Simulation summary

Calculations on SrPtGe3 in I4mm, #107 with DFT (LDA) yield a density of states within about 0.2 eV of the Fermi level of 0.317 states/eV per atom. With LDA (VWN), we obtain for La2Y2Si3 in P-6m2 a density of states within about 0.2 eV of the Fermi level of 1.057 states/eV per atom. Calculations on ordered Zn0.5Cd0.5 in Pm-3m, #221 (at 1 GPa) with PW91 yield a density of states within about 0.2 eV of the Fermi level of 0.382 states/eV per atom and a mean Fermi velocity of 14.40 10⁵ m/s. With DFT (LDA), we obtain for Au2CuIn in P3m1, #156 a density of states within about 0.2 eV of the Fermi level of 0.277 states/eV per atom and a mean Fermi velocity of 8.710 10⁵ m/s. With PBE+SOC, we obtain for LaAl2Ge2 in P-3m1 (+1.5% biaxial strain in the (0001) plane, other dimensions held) a density of states within about 0.2 eV of the Fermi level of 0.365 states/eV per atom. With DFT-PBEsol, we obtain for GaAl2 in P-3m1, #164 (-1.2% biaxial strain in the (0001) plane) a density of states within about 0.2 eV of the Fermi level of 0.385 states/eV per atom, a mean Fermi velocity of 13.52 10⁵ m/s and an energy relative to the unstrained cell of 2.975 meV/atom. Calculations on Hf2Fe4SnC in P4/mmm, #123 (on the lattice of Ti2Fe4SnC) with DFT-PBE (remark: doubtful) yield a density of states within about 0.2 eV of the Fermi level of 0.218 states/eV per atom. With DFT-PBEsol, we obtain for an isolated sheet of IrMoS4 a density of states within about 0.2 eV of the Fermi level of 0.374 states/eV per atom, a spin polarisation near the Fermi level of 48.98 % and a largest spin moment on one atom of 0.745 μB. With DFT-PBE, we obtain for Fe3NiB2 in Fmm2, #42 a density of states within about 0.2 eV of the Fermi level of 0.585 states/eV per atom, a spin polarisation near the Fermi level of -13.19 % and a largest spin moment on one atom of 2.165 μB. With WC, we obtain for Mg2MoB6 in P6/mmm, #191 (remark: doubtful) a density of states within about 0.2 eV of the Fermi level of 0.256 states/eV per atom. With DFT-PBE, we obtain for PtPdNi2Ge4 in Pm, #6 (+1% biaxial strain in the (001) plane) a density of states within about 0.2 eV of the Fermi level of 0.305 states/eV per atom, an energy relative to the unstrained cell of 1.767 meV/atom and a mean in-plane stress, positive in tension of 1.835 GPa. Calculations on NaCuSc2Te4 in P4/mmm, #123 with AM05 yield a density of states within about 0.2 eV of the Fermi level of 0.273 states/eV per atom. With DFT-PBE, we obtain for CoTiAl2 in R3m a density of states within about 0.2 eV of the Fermi level of 0.957 states/eV per atom and a mean Fermi velocity of 2.213 10⁵ m/s. With SCAN, we obtain for TaSi2C3 in I-4m2 a density of states within about 0.2 eV of the Fermi level of 0.359 states/eV per atom. With PBEsol+D3(BJ), we obtain for Cu3Zn2Al5 in Cm, #8 (+1.2% uniaxial strain along [001]) a density of states within about 0.2 eV of the Fermi level of 0.283 states/eV per atom. Calculations on L12 Ni3Fe (at 7.5 GPa) with DFT (LDA) yield a density of states within about 0.2 eV of the Fermi level of 0.811 states/eV per atom, a mean Fermi velocity of 2.687 10⁵ m/s, a spin polarisation near the Fermi level of -60.56 % and a largest spin moment on one atom of 2.720 μB. As measured, Ni3Fe (Pm-3m) at ambient pressure has an ordered moment of 2.97 μB (for Fe, neutron diffraction). Calculations on Au2NiSn in Fm-3m, #225 with DFT (LDA) yield a density of states within about 0.2 eV of the Fermi level of 0.540 states/eV per atom and a mean Fermi velocity of 6.459 10⁵ m/s. Calculations on WTiO4 in P-6m2, #187 with DFT-r2SCAN (remark: doubtful) yield a density of states within about 0.2 eV of the Fermi level of 0.143 states/eV per atom. Calculations on Co2Rh in I4/mcm with DFT-PBE yield a density of states within about 0.2 eV of the Fermi level of 1.192 states/eV per atom, a spin polarisation near the Fermi level of -36.36 % and a largest spin moment on one atom of 1.778 μB. With revPBE, we obtain for AgHg in Pm-3m a density of states within about 0.2 eV of the Fermi level of 0.262 states/eV per atom and a mean Fermi velocity of 14.49 10⁵ m/s. With PBE+D3(BJ), we obtain for Ca3La3Sn2 in Pmmm, #47 (-4.5% biaxial strain in the (001) plane) a density of states within about 0.2 eV of the Fermi level of 0.991 states/eV per atom. Calculations on HgAg3 in Pm-3m with DFT-PBE yield a density of states within about 0.2 eV of the Fermi level of 0.288 states/eV per atom, a mean Fermi velocity of 11.71 10⁵ m/s, a shear modulus (Hill average) of 21.82 GPa, a Young's modulus (Hill average) of 60.09 GPa, an elastic constant C11 of 97.54 GPa and an elastic constant C12 of 72.98 GPa. With DFT-PBE, we obtain for HfN in P63mc, #186 a density of states within about 0.2 eV of the Fermi level of 0.711 states/eV per atom, a mean Fermi velocity of 3.876 10⁵ m/s and an energy relative to the rocksalt structure of 455.0 meV/atom. With DFT-PBEsol, we obtain for SrNbSbS6 in P312, #149 (+3% uniaxial strain along [0001], other dimensions held) (remark: doubtful) a density of states within about 0.2 eV of the Fermi level of 0.112 states/eV per atom. Calculations on YSc2BN4 in I-4m2, #119 with DFT-PBE (remark: doubtful) yield a density of states within about 0.2 eV of the Fermi level of 0.051 states/eV per atom. Calculations on Ag2ZnSiSe4 in P-3m1, #164 with PBE+D3(BJ) yield a density of states within about 0.2 eV of the Fermi level of 0.419 states/eV per atom. Calculations on Mn6PtAl2 in P-62m, #189 with SCAN (remark: doubtful) yield a density of states within about 0.2 eV of the Fermi level of 1.058 states/eV per atom. Calculations on TiC in P-6m2, #187 with DFT (LDA) yield a density of states within about 0.2 eV of the Fermi level of 0.165 states/eV per atom, a mean Fermi velocity of 2.942 10⁵ m/s and an energy relative to the rocksalt structure of 733.5 meV/atom. With DFT-PBEsol, we obtain for AuTlTe2 in I-4m2, #119 (-1.5% biaxial strain in the (001) plane) (remark: doubtful: the average over energy may be far from the value at the Fermi level itself, and can even change the other way) a density of states within about 0.2 eV of the Fermi level of 0.478 states/eV per atom. With DFT-r2SCAN, we obtain for hcp Pt in P63/mmc a density of states within about 0.2 eV of the Fermi level of 1.705 states/eV per atom and a mean Fermi velocity of 4.114 10⁵ m/s. Calculations on PdAuSn2 in P-3m1, #164 with DFT-PBE yield a density of states within about 0.2 eV of the Fermi level of 0.387 states/eV per atom and a mean Fermi velocity of 8.809 10⁵ m/s. With optB88-vdW, we obtain for V2W2CN3 in Pmm2 (+2% biaxial strain in the (001) plane, other dimensions held) a density of states within about 0.2 eV of the Fermi level of 0.331 states/eV per atom, an energy relative to the unstrained cell of 20.14 meV/atom and a mean in-plane stress, positive in tension of 16.09 GPa.